We ran DFT (PBEsol) on Ga5P2As2Sb in R3m (+0.5% biaxial strain in the (10-10) plane) and found that its atomic volume is 23 Å^3/atom. When CsKZrF6 in P312 is calculated with PET-MAD-S 1.6 (machine-learned potential), the atomic volume is 23 Å^3/atom. We ran CHGNet 0.3.0 (machine-learned potential) on Ag6AsPS8 in Pm and found that its atomic volume is 23 Å^3/atom. When Mo6PtRh in Pm-3 is calculated with BEEF-vdW, the atomic volume is 16 Å^3/atom. When HfMoSn2S8 in C2/m (+1.5% biaxial strain in the (010) plane) is calculated with DFT (PBEsol), the atomic volume is 23 Å^3/atom. When Ca2MgTeO6 in C2/m is calculated with DFT (PBEsol), the atomic volume is 12 Å^3/atom. When LiCd2InSe2S2 in Fmm2 is calculated with DFT (PBEsol), the atomic volume is 25 Å^3/atom. When InGa2SbAs2 in Cm is calculated with r2SCAN meta-GGA, the atomic volume is 27 Å^3/atom. We ran DFT (PBEsol) on Hf4AgGa in I422 and found that its atomic volume is 20 Å^3/atom. When TiMoSi in Fmmm is calculated with r2SCAN meta-GGA, the atomic volume is 15 Å^3/atom. When Cs2WO2S2 in C2/c (-2.25% biaxial strain in the (001) plane) is calculated with r²SCAN+rVV10+SOC, the atomic volume is 27 Å^3/atom. We ran DFT (PBEsol) on Ag2ScGe in P4/mmm and found that its atomic volume is 18 Å^3/atom. We ran DFT-LDA on K2InH5 in P4/mmm and found that its atomic volume is 16 Å^3/atom. When TiW3CN3 in Pmm2 is calculated with DFT-LDA, the atomic volume is 10 Å^3/atom. In experiments on BeO (P63mc), the volume is 6.90 Å³/atom (diffraction). We ran MS1 on beryllium monoxide (BeO) in I4/m and found that its atomic volume is 8 Å^3/atom. When LaAgAs in P63/mmc is calculated with HISS, the atomic volume is 24 Å^3/atom. When YScSn in P4/nmm is calculated with HSE06 hybrid DFT, the atomic volume is 26 Å^3/atom. We ran r2SCAN meta-GGA on Ba2TeCl2 in P-3m1 and found that its atomic volume is 37 Å^3/atom. We ran PET-MAD-S 1.6 (machine-learned potential) on Ac4Se3STe2 in Cm (+0.5% uniaxial strain along [010]) and found that its atomic volume is 36 Å^3/atom. Measurements on YAu (Pm-3m) find a volume of 22.54 Å³/atom (diffraction). We ran r2SCAN meta-GGA on YAu in Cmcm and found that its atomic volume is 24 Å^3/atom. We ran PBEsol+U+D3(BJ)-ATM on LuScCu2O2S2 in P4mm and found that its atomic volume is 13 Å^3/atom. When In2AlBAs4 in Amm2 is calculated with PET-OMAD-S (machine-learned potential), the atomic volume is 23 Å^3/atom. We ran SCAN on NaLi2YP2 in P-3m1 and found that its atomic volume is 17 Å^3/atom. We ran TM on Rb2HfBr6 in I4/m (remark: doubtful) and found that its atomic volume is 32 Å^3/atom. When V3N in P6322 is calculated with optB86b-vdW, the atomic volume is 11 Å^3/atom. In experiments on GaN (P63mc), the volume is 11.52 Å³/atom (diffraction). We ran TM on zincblende gallium mononitride and found that its atomic volume is 11 Å^3/atom. When Ti2ZnN MAX phase (+1.2% axial strain in the [1-100] direction) is calculated with HSE06 hybrid DFT, the atomic volume is 13 Å^3/atom. When Mg2SnPb3As4 in Pm is calculated with r2SCAN meta-GGA, the atomic volume is 26 Å^3/atom. When RbInSe in P21/m is calculated with SOGGA, the atomic volume is 33 Å^3/atom. We ran GAM on Ca2SnS4 in Pbam and found that its atomic volume is 24 Å^3/atom. We ran HSE06 hybrid DFT on cubic manganese hexafluorozirconate ((001) in-plane biaxial strain of +0.5%) and found that its atomic volume is 18 Å^3/atom. When Mg4SnSe2Te3 in R3m ((0001) in-plane biaxial strain of +1%) is calculated with r²SCAN+rVV10, the atomic volume is 25 Å^3/atom.